Calculated properties

Ga₄NAs₂Bi (R3m, no. 160) by vdW-DF2 (remark: doubtful: it includes the strain energy of another functional's geometry) -> ΔH_f 0.1 eV/atom
Pb5MgSe3S3 (P4/mmm) by PBEsol (remark: doubtful: the gap is so narrow that the bands may be inverted) -> hole effective mass (harmonic mean over directions) 0.119 m_e
Hf₆TaZr (Amm2, no. 38) by optB86b-vdW -> DOS near E_F (about ±0.2 eV) 0.974 states/eV per atom
RhPbRbF₆ (F4̄3m, no. 216), at p = 4 GPa by PBEsol -> CBM effective mass 0.85 m_e
CuLaOS (P4/nmm, no. 129) by rev-vdW-DF2 -> volume 17 Å³/atom [experiment: volume = 17.00 Å³/atom (diffraction)]
SnPd₂U₂ (P4/mbm, no. 127) by PBEsol -> calculated bandgap energy 0.0 eV [experiment: band gap = 0 eV (a metal, no gap)]
Hf₃Sc₂N₄ (P3̄m1, no. 164) by PBEsol -> volume 13 Å³/atom
C₁₈H₁₄N₂O₂Te₂ (P2₁/c, no. 14) by rVV10 -> CBM effective mass 4.81 m_e
Pd₃Si₄ (C2/m, no. 12) by PBEsol -> DOS near E_F (about ±0.2 eV) 0.321 states/eV per atom
Cu4NiSi2S7 (C2), at 6 GPa by r²SCAN -> volume 16 Å³/atom [experiment: Cu4NiSi2S7 (C2) at ambient pressure: volume = 17.69 Å³/atom (diffraction)]
TiNaSe₄ (P2₁/c, no. 14), ε_biax = +1% in the (010) plane by r2SCAN+D3(BJ) -> calculated E_g (direct) 1.136 eV
AgPd₂RhMg₄ (R3̄m, no. 166) by r²SCAN -> R at 589 nm 65.17 %, refractive index at 589 nm 1.635, extinction coefficient at 589 nm 3.439, extinction coefficient at 193 nm 1.257
AlPt₈ (I4/mmm, no. 139), -2% [001] uniaxial strain by r²SCAN -> volume 15 Å³/atom
Ta3RhFe2Al3 (P-62m) by PBEsol (remark: without LO-TO splitting) -> highest-frequency Γ mode without LO–TO splitting 391 cm⁻¹
TiMnAu6 (P4/mmm) by MACE-MPA-0 (machine-learned potential) -> elastic modulus C44 37.96 GPa, Hill-averaged Poisson ratio 0.412, longitudinal sound speed in the polycrystalline material 3.237 km/s, polycrystalline transverse sound velocity 1.254 km/s, Debye temperature (elastic) 162.6 K
Ga₇P₅Sb₂ (R3m, no. 160), ε_biax = -0.75% in the (101̄0) plane by SevenNet-l3i5 (machine-learned potential) -> strain energy 0.954 meV atom⁻¹, avg. in-plane stress (+ = tension) -0.883 GPa
MgSbTe₂Cl (C2/m, no. 12) by LDA -> volume 29 Å³/atom
PuAl3 (Pm-3m), +1.5% biaxial strain in the (001) plane by vdW-DF-cx+SOC -> DOS near E_F (about ±0.4 eV) 1.116 states/eV per atom, maximum local spin moment 4.653 μ_B, magnitude of the largest atomic orbital magnetic moment 1.952 μ_B
TmRbO₂ (R3̄m, no. 166) by HSEsol -> calculated bandgap energy 0.0 eV
Ni₃Ir₃Hf₂ (Pmmm, no. 47), ε_biax = +1.5% in the (010) plane by MACE-MPA-0 (machine-learned potential) -> volume 15 Å³/atom
AgPd₃ (Cmmm, no. 65) by CHGNet 0.3.0 (machine-learned potential) -> volume 16 Å³/atom
Th4N2Bi2SO (C222) by HSE06 -> calculated E_g (direct) 0.621 eV
Lu2ScInN (P4/mmm), on the lattice of Y2ScInN by r²SCAN -> average nearest-neighbour interatomic distance 2.522 Å, ⟨d⟩ from the Lu site to its 2 NNs 2.399 Å
L12 SnNi₃ by MS-B86bl -> mean Fermi velocity ⟨v_F⟩ 1.468 10⁵ m/s